Crystal; Symmetry; Case; Theory; Result; expt.
antifluorite sodium monoxide; -; -; r²SCAN+U; "crystallographic density Dx 2.48 g/cm³; energy above the convex hull of competing phases -383 meV/atom"; density 2.395 g/cm³
FeTe2Zr6(10-10); P-62m; -; r2SCAN; electron work function 3.50 eV; -
hexagonal gallium monotelluride; P63/mmc; -; HSE06 with spin-orbit coupling where it matters, averaged at 300 K, over all directions; average hole effective mass (HSE06) 0.28 m₀; GaTe (C2/m): hole mass 0.6 m_e (single crystal, density-of-states mass from a fit to Hall data)
eta-carbide-type OPd2Zr4; -; -; r2SCAN; "crystallographic density Dx 8.07 g/cm³; energy above the convex hull of competing phases 3 meV/atom; atomization energy per atom 6.07 eV atom⁻¹; electronic DOS g(EF) 0.87 per eV per atom"; -
2H-PbI2; P-3m1; temperature: 300; Boltzmann equation in r²SCAN+rVV10; "average κ_lat (r2SCAN+vdW, 300 K) 0.83 W/m-K; minimum over directions of the lattice thermal conductivity κl at room temperature from r2SCAN Boltzmann transport 0.49 W/m-K; ratio of κL in the most conductive direction to that in the least conductive at room temperature (Boltzmann transport, r²SCAN) 2.03; average phonon broadening relative to mode frequency at room temperature from the BTE with the r2SCAN functional 4.69 %; off-diagonal fraction κOD/κL at room temperature (BTE, r2SCAN) 5.69 %"; -
pyrite-type MgSe2; -; -; r²SCAN+rVV10; "crystallographic density Dx 4.53 g/cm³; energy above the convex hull of competing phases -22 meV/atom; atomization energy per atom 3.41 eV atom⁻¹"; -
HgAs2; P-3m1; -; HSE06, on the structure from r²SCAN+D4, of the electrons alone, at long wavelengths; "birefringence Δn calculated with HSE06 0.503; refractive index from the HSE06 hybrid functional 3.496"; -
Cu2S2Se2SiZn; C2; -; a photodiode's simulation (drift-diffusion, with HSE06's gap and AMSET on r²SCAN's bands); "photodiode 3 dB bandwidth 27.62 GHz; bandwidth-efficiency product (BEP) 21.436 GHz; saturation photocurrent density 5952.4 A/cm²; quantum efficiency under 470 nm illumination 78 %"; -